Co2Ni4Pt3 (C2/m) was studied in PET-OMat-S (machine-learned potential), where its volume equals 12.7 Å³/atom.
Li2PdCu9 intermetallic (P-3m1) was studied in r2SCAN, where its volume equals 11.9 Å³/atom.
Within HSEsol, MnNbAl (P63/mmc) is found to have a volume of 15.8 Å³/atom.
CoSnPb intermetallic (Ima2) was studied in LDA, where its volume equals 18.5 Å³/atom.
ordered Mg0.25Zn0.75S (P-43m) (biaxially strained by -4.5% in the (001) plane) was studied in OFR2, where its volume equals 19.2 Å³/atom.
Within PET-MAD-S 1.6 (machine-learned potential), chalcopyrite ZnSnAs2 (I-42d) (biaxially strained by -0.5% in the (001) plane) is found to have a volume of 25.2 Å³/atom. As measured, unstrained ZnSnAs2 (I-42d) has a volume of 25.04 Å³/atom (diffraction).
the francium scandium fluoride Fr3ScF6 (I4/m) was studied in PET-MAD-S 1.6+D3(BJ) (machine-learned potential), where its volume equals 23.9 Å³/atom.
ZrPt8 intermetallic (I4/mmm) was studied in r²SCAN+SOC, where its volume equals 15.7 Å³/atom.
Within r2SCAN, the tantalum aluminum carbide Ta2AlC (R-3m) is found to have a volume of 14.6 Å³/atom.
Within PBEsol, ordered Hf0.75Ti0.25O2 (Immm) is found to have a volume of 11.9 Å³/atom.
Within r²SCAN+SOC, GaBNAs (Pmc2_1) is found to have a volume of 12.7 Å³/atom.
Within r²SCAN+rVV10, the cadmium lead arsenide CdPb2As2 (R-3m) is found to have a volume of 26.4 Å³/atom.
C15 TaV2 (Fd-3m) (-3% axial strain in the [110] direction) was studied in PBEsol, where its volume equals 14.5 Å³/atom. Measurements on unstrained TaV2 (Fd-3m) find a volume of 15.29 Å³/atom (diffraction).
ScHfIrRh intermetallic (F-43m) was studied in MACE-MPA-0 (machine-learned potential), where its volume equals 17.2 Å³/atom.
Within r2SCAN, AgInCl4 (I-4) (at 3 GPa) is found to have a volume of 25.2 Å³/atom.
Zr2Pd2LiAg intermetallic (Amm2) was studied in HISS, where its volume equals 17.6 Å³/atom.
the lithium thallium aluminum selenide Li2TlAlSe4 (I-4) (biaxially strained by -3% in the (001) plane) was studied in PBEsol+D3(BJ), where its volume equals 23.3 Å³/atom.
the beryllium mercury sulfide BeHgS2 (P-4m2) (-0.75% axial strain in the [001] direction) was studied in r2SCAN, where its volume equals 19.5 Å³/atom.
the potassium yttrium selenide KYSe2 (P-3m1) was studied in PBEsol, where its volume equals 28.5 Å³/atom.
CaRuZn (Imma) was studied in PET-OMAD-S (machine-learned potential), where its volume equals 17.5 Å³/atom.
ordered Sn0.5Ge0.5P (I-42d) was studied in r2SCAN, where its volume equals 22.8 Å³/atom.
the cadmium tin antimonide Cd4SnSb (P4/mmm) was studied in revTPSS, where its volume equals 26.8 Å³/atom.
Within PBEsol, Rh5Sn intermetallic (Cmmm) is found to have a volume of 14.4 Å³/atom.
Within PBEsol, the vanadium sulfide V2S3 (R-3c) (pressurized to 4 GPa) is found to have a volume of 14.5 Å³/atom.
Within r²SCAN-L, GaAl2N3 (P63mc) is found to have a volume of 10.7 Å³/atom.
the strontium copper arsenide SrCuAs (P6_3/mmc) was studied in HISS, where its volume equals 22.4 Å³/atom.
Within MS-PBEl, α-Zn2V2O7 (C2/c) (remark: doubtful: the cell may not be fully relaxed) is found to have a volume of 13.9 Å³/atom. Measurements on Zn2V2O7 (C2/m) find a volume of 12.71 Å³/atom (diffraction).
Within r2SCAN, ordered K0.5Na0.5BaBr3 (R3) (biaxially strained by -1.5% in the (0001) plane) is found to have a volume of 39.2 Å³/atom.
ordered Mg0.5Cd0.5Se (P4/mmm) was studied in HSE06, where its volume equals 21.9 Å³/atom.
Within PBEsol, the lanthanum scandium oxide La3ScO6 (R-3) is found to have a volume of 16.2 Å³/atom.
Within r2SCAN, the silver antimonide AgSb (Fm-3m) is found to have a volume of 23.7 Å³/atom.
ZnSn3 intermetallic (I4/mmm) was studied in rev-vdW-DF2, where its volume equals 24.9 Å³/atom.